At the OFR2 level, Ta5Ge3 (I4/mcm, no. 140) shows a volume of 16.3 Å³ per atom.
At the revPBE level, rock-salt CsF (Fm-3m) shows a volume of 31.0 Å³ per atom. When it is measured, the volume is 27.11 Å³/atom (diffraction).
At the r2SCAN+D4 level, ZrAu2 (I4/mmm, no. 139) shows a volume of 18.6 Å³ per atom.
According to HSE06+D3, ThCr2Si2-type LaPd2As2 has a volume of 18.4 Å³ per atom.
At the r2SCAN0 level, cubic Sc2O3 shows a volume of 11.8 Å³ per atom. Experiment gives Sc2O3 (Ia-3) a volume of 11.89 Å³/atom (296 K, diffraction).
At the revPBE+D3 level, Mg7Si4O14(OH)2 (C2) shows a volume of 9.3 Å³ per atom. As measured, Mg7Si4O14(OH)2 (Pmma) has a volume of 9.28 Å³/atom (diffraction).
According to r2SCAN+D3, wurtzite CdSe (P63mc) has a volume of 28.4 Å³ per atom. When CdSe (P63mc) is measured, the volume is 28.05 Å³/atom (diffraction).
At the BEEF-vdW level, wurtzite GaN (P63mc) shows a volume of 11.9 Å³ per atom. In the lab, GaN (P63mc) shows a volume of 11.52 Å³/atom (diffraction).